First-principles data

ordered Zn0.25Cd0.75Sb2 (P1, #1) by hybrid DFT (HSE06) → mean distance from Cd to its 4 nearest neighbours 2.839 Å
Ge3N4 (P31c) by DFT (r2SCAN) → lattice constant a 8.215 Å, lattice constant c 5.940 Å, density 5.242 g/cm³, mean distance to the nearest neighbour 1.832 Å, shortest distance from N to its first shell of neighbours 1.824 Å, longest distance from N to its first shell of neighbours 1.849 Å; vs experimental value: a = 8.202, c = 5.941 Å (powder), density = 5.25 g/cm³ (α)